| Crystal | Symmetry | System | Theory | Result | experiment |
|---|---|---|---|---|---|
| SnGeO4 | Cmmm | +2.25% shear strain between [100] and [001] | rigid-ion Morse (force field) | lowest optical phonon at the zone centre (negative if imaginary) 165.9 cm⁻¹ | - |
| NbN | Fm-3m | - | PET-OMAD-S (machine-learned potential) | energy relative to the wurtzite structure -303.7 meV/atom | - |
| NiAs-type MgTe | - | - | GW (G0W0@PBE) | computed band gap 1.61 eV | MgTe (F-43m): band gap = 3.6 eV |
| AlBN₂ | Cm, monoclinic | - | r2SCAN | computed smallest direct gap 3.327 eV | - |
| Pt₃Co₅Si₈ | Cm, monoclinic | - | PBE | density of states within about 0.4 eV of the Fermi level 0.296 states/eV per atom | - |
| orthorhombic WP₂ | - | +2.25% shear strain between [100] and [010] | MACE-MPA-0 (machine-learned potential) | energy relative to the unstrained cell 2.546 meV/atom; shear stress 2.481 GPa | - |
| TiWAl₆ | C2/m, monoclinic | - | PET-OMat-S (machine-learned potential) | formation energy -0.29 eV/atom | - |
| TiC | P6₃mc, hexagonal | - | PET-OMAD-S (machine-learned potential) | volume 10.9 Å³/atom | TiC (Fm-3m): volume = 10.13 Å³/atom (diffraction) |
| Sn₁₃Si₃ | P3m1, trigonal | - | PBEsol | volume 31.8 Å³/atom | - |
| Mg₃As₂ | Pn-3m, cubic | on the lattice of Mg3P2 | PBE | lowest optical phonon at the zone centre (negative if imaginary) -64.32 cm⁻¹; birefringence (extraordinary less ordinary index) 0.000 | - |
| RuNiCu₃ | I4mm, tetragonal | -2.4% biaxial strain in the (110) plane | LDA | computed band gap 0.00 eV | - |
| SrGa₂ | P6/mmm, hexagonal | -4.5% uniaxial strain along [1-100] | optB88-vdW | density of states within about 0.2 eV of the Fermi level 0.431 states/eV per atom; mean Fermi velocity 5.719 10⁵ m/s; uniaxial stress, positive in tension -5.185 GPa | - |
| In₄Ga₄SSe₇ | Pm, monoclinic | +2.4% uniaxial strain along [010], other dimensions held | r2SCAN+D3(BJ) | hole mass (harmonic mean over directions) 0.259 m_e; energy relative to the unstrained cell 3.653 meV/atom; uniaxial stress, positive in tension 1.887 GPa | - |
| AuYO₂ | P4mm, tetragonal | - | LDA | mean Fermi velocity 2.357 10⁵ m/s | - |
| NiCoB2 | P21/m | -1% uniaxial strain along [100] | PET-OMAD-S (machine-learned potential) | energy relative to the unstrained cell 0.858 meV/atom; uniaxial stress, positive in tension -3.620 GPa | - |
| In2PSb | P-4m2 | - | r2SCAN | volume 30.2 Å³/atom | - |